First-principles data

compound & symmetry & system & experiment & functional & result \\
\hline
Hf3ZrO8 & I-42m & - & - & DFT (PBE) & volume 11 Å³/atom \\
ordered Sc₀.₈In₀.₂N & C2/m, No. 12 & biaxial ε∥ = -1%, (001) plane & - & DFT (r2SCAN) & hole mass (harmonic mean over directions) 0.560 m_e; energy relative to the unstrained cell 3.553 meV/atom; mean in-plane stress, positive in tension -4.613 GPa \\
GeBiSb₃S₇ & P3m1, No. 156 & - & - & rVV10 & hole mass (harmonic mean over directions) 0.390 m_e \\
ilmenite-type magnesium metagermanate & R3̄, No. 148 & - & volume 9.67 Å³/atom (diffraction) & r2SCAN+rVV10 & volume 10 Å³/atom \\